Calculated properties

Formula  Symmetry  Case  Functional  Remark  Result  expt.
GeMgO6Y2  R-3  -  DFT (LDA)  -  computed smallest direct gap 4.965 eV  -
BiGa4Sb3  I4mm  -  r²SCAN+D3(BJ)  doubtful: it relaxed to a cell whose proportions differ from the given one's by over 8%  density of states within about 0.2 eV of the Fermi level 0.272 states/eV per atom; shear modulus (Hill average) 9.49 GPa; Young's modulus (Hill average) 25.88 GPa; elastic constant C11 62.33 GPa; elastic constant C12 31.50 GPa; elastic constant C13 27.25 GPa  -
Fe3PtN  Pm-3m  -  DFT (PBEsol)  -  density of states within about 0.2 eV of the Fermi level 0.851 states/eV per atom; spin polarisation near the Fermi level -58.09 %; largest spin moment on one atom 2.352 μB  -
HgLi2S3SiTe  Cm  -  DFT (r2SCAN)  -  hole mass (harmonic mean over directions) 1.020 m_e  -
Al2BiP  I-42d  uniaxial [001] strain of -3%  hybrid DFT (HSE06)  -  computed smallest direct gap 1.260 eV  -
GeNaP  R3m  -  PET-OMat-S (machine-learned potential)  -  volume 22 Å³/atom  -
As2LaNiPd  I-4m2  +1% (110) biaxial strain  hybrid DFT (HSE06)  -  volume 18 Å³/atom  -
OPt2S5Si2  Cm  -  r²SCAN+rVV10  -  formation energy -0.9 eV/atom  -
Ag3Pd2  R-3m  -  EAM (force field)  -  volume 16 Å³/atom  -
Zr2B  R3m  -  vdW-DF3-opt2  -  volume 17 Å³/atom  -
Ru2Ta  P6_3/mmc  -  DFT (LDA)  doubtful: it includes the strain energy of another functional's geometry  formation energy -0.1 eV/atom  -
AlO3Y  P3m1  -  MACE-MPA-0 (machine-learned potential)  -  volume 13 Å³/atom  AlO3Y (P63/mmc): volume = 12.34 Å³/atom (diffraction)
NaH2N  P-421m  -1% biaxial strain in the (001) plane  r²SCAN+D3(BJ)  -  lowest optical phonon at the zone centre (negative if imaginary) 147.8 cm⁻¹  -
CuTeY2  R3m  -  DFT (r2SCAN)  -  volume 27 Å³/atom  -
As2AuCs4Cu  C2/m  under an applied pressure of 8 GPa  PET-OMat-S (machine-learned potential)  -  volume 28 Å³/atom  -
CaF2  Fm-3m  -1.5% uniaxial strain along [111]  HSE12s  -  computed smallest direct gap 10.23 eV  unstrained CaF2 (Fm-3m): smallest direct gap = 12.1 eV (far-UV reflectance)
O2Ti-II  Pbcn  -  rev-vdW-DF2  -  volume 10 Å³/atom  O2Ti (P42/mnm): volume = 10.39 Å³/atom (300 K, diffraction)
N3TiW2  R32  -  DFT (LDA)  -  density of states within about 0.4 eV of the Fermi level 0.330 states/eV per atom  -
AuBaH3  R3m  -  SG4  -  hole mass (harmonic mean over directions) 1.222 m_e; shear modulus (Hill average) 14.47 GPa; Young's modulus (Hill average) 37.18 GPa; elastic constant C11 66.70 GPa; elastic constant C12 26.52 GPa  -
FeMn4Ni3  Fmm2  -  DFT (PBEsol)  doubtful  bulk modulus 163 GPa  -
GeLaRuSi2  Fmm2  -  hybrid DFT (HSE06)  -  volume 18 Å³/atom  -
Hg2PbS4Zn  R3m  cell parameters taken from CdHg2ZnS4  vdW-DF-cx  -  computed smallest direct gap 0.798 eV  -
CdSSeTeZn2  C2  -  DFT (PBEsol)  -  lowest optical phonon at the zone centre (negative if imaginary) 47.25 cm⁻¹  -
Ge6HfTaTi  P2  -  SevenNet-0 (machine-learned potential)  -  formation energy -0.4 eV/atom  -